- 2H-ZnS, +0.75% (0001) biaxial strain: Stillinger-Weber (force field) (remark: without LO-TO splitting) highest phonon wavenumber at q = 0 (without LO–TO splitting) 471 cm⁻¹ [lab value: unstrained ZnS (F-43m): highest zone-centre phonon = 276.9 cm⁻¹ (inelastic neutron scattering at room temperature)]
- MoTi2N3 (space group I4/mmm, no. 139): DFT (r2SCAN) (remark: without LO-TO splitting) highest phonon wavenumber at q = 0 (without LO–TO splitting) 603 cm⁻¹
- GeO2 (space group I41/amd): DFT (PBEsol) (remark: without LO-TO splitting) highest phonon wavenumber at q = 0 (without LO–TO splitting) 797 cm⁻¹ [lab value: GeO2 (rutile, P42/mnm): highest zone-centre phonon = 870 cm⁻¹ (B2g Raman)]
- rock-salt RbF (space group Fm-3m): PET-OMAD-S (machine-learned potential) (remark: without LO-TO splitting) highest phonon wavenumber at q = 0 (without LO–TO splitting) 146 cm⁻¹ [lab value: highest zone-centre phonon = 156 cm⁻¹ (far-infrared reflection)]
- Ru2PtNi (space group P-6m2, no. 187): PET-OMAD-S (machine-learned potential) (remark: without LO-TO splitting) highest phonon wavenumber at q = 0 (without LO–TO splitting) 262 cm⁻¹
- B2 MgY (space group Pm-3m, no. 221), ε_[110] = +1.6%, uniaxial: DFT (PBEsol) (remark: without LO-TO splitting) highest phonon wavenumber at q = 0 (without LO–TO splitting) 231 cm⁻¹
- hcp Mg (space group P63/mmc), +1% biaxial strain in the (0001) plane: DFT (PBEsol) (remark: without LO-TO splitting) highest phonon wavenumber at q = 0 (without LO–TO splitting) 254 cm⁻¹ [lab value: unstrained Mg (hcp, P63/mmc): highest zone-centre phonon = 7.23 THz (290 K, Γ3+ mode, from force-constant fit to measured phonon data)]
- YScIn2N4 (space group P4mm): PET-OMat-S+D3(BJ) (machine-learned potential) (remark: without LO-TO splitting) highest phonon wavenumber at q = 0 (without LO–TO splitting) 611 cm⁻¹
- cristobalite-type BPO4 (space group I-4, no. 82): DFT (PBEsol) (remark: without LO-TO splitting) highest phonon wavenumber at q = 0 (without LO–TO splitting) 1099 cm⁻¹
- NaAuTe (space group P6_3/mmc, no. 194): DFT (PBEsol) (remark: without LO-TO splitting) highest phonon wavenumber at q = 0 (without LO–TO splitting) 145 cm⁻¹
- AlBP2 (space group R3m): optB88-vdW (remark: without LO-TO splitting) highest phonon wavenumber at q = 0 (without LO–TO splitting) 693 cm⁻¹
- LiHgP (space group F-43m): PET-OMAD-S (machine-learned potential) (remark: without LO-TO splitting) highest phonon wavenumber at q = 0 (without LO–TO splitting) 261 cm⁻¹
- CdZnSe2 (space group P3m1, no. 156): DFT (PBEsol) (remark: without LO-TO splitting) highest phonon wavenumber at q = 0 (without LO–TO splitting) 209 cm⁻¹
- Sc2InN3 (space group I4/mmm, no. 139): DFT (PBEsol) (remark: without LO-TO splitting) highest phonon wavenumber at q = 0 (without LO–TO splitting) 572 cm⁻¹
- AuCu3-type YIn3 (space group Pm-3m): DFT (r2SCAN) (remark: without LO-TO splitting) highest phonon wavenumber at q = 0 (without LO–TO splitting) 164 cm⁻¹
- AlB2-type ScB2 (space group P6/mmm), at 6 GPa: DFT (PBE) (remark: without LO-TO splitting) highest phonon wavenumber at q = 0 (without LO–TO splitting) 782 cm⁻¹
- HfSiC2 (space group P-4m2, no. 115): PET-MAD-S 1.6 (machine-learned potential) (remark: without LO-TO splitting) highest phonon wavenumber at q = 0 (without LO–TO splitting) 749 cm⁻¹
- B2 TiRu, under 6 GPa pressure: DFT (PBEsol) (remark: without LO-TO splitting) highest phonon wavenumber at q = 0 (without LO–TO splitting) 245 cm⁻¹
- β-Sn, under 3 GPa pressure: PBE+D3(BJ) (remark: without LO-TO splitting) highest phonon wavenumber at q = 0 (without LO–TO splitting) 144 cm⁻¹ [lab value: Sn (beta-Sn, body-centred tetragonal, I41/amd) at ambient pressure: highest zone-centre phonon = 125.1 cm⁻¹ (300 K, Raman scattering)]
- VMoC (space group I-4m2, no. 119): PET-MAD-S 1.6 (machine-learned potential) (remark: without LO-TO splitting) highest phonon wavenumber at q = 0 (without LO–TO splitting) 795 cm⁻¹
- InI (space group Cmcm, no. 63): PET-OMAD-S (machine-learned potential) (remark: without LO-TO splitting) highest phonon wavenumber at q = 0 (without LO–TO splitting) 88 cm⁻¹
- omega-phase Ti: EAM (force field) (remark: without LO-TO splitting) highest phonon wavenumber at q = 0 (without LO–TO splitting) 285 cm⁻¹
- rock-salt MgS (space group Fm-3m, no. 225): PET-OMAD-S (machine-learned potential) (remark: without LO-TO splitting) highest phonon wavenumber at q = 0 (without LO–TO splitting) 250 cm⁻¹ [lab value: highest zone-centre phonon = 240 cm⁻¹ (infrared spectroscopy)]
- CaSnF6 (space group Fm-3m, no. 225): DFT (PBEsol) (remark: without LO-TO splitting) highest phonon wavenumber at q = 0 (without LO–TO splitting) 612 cm⁻¹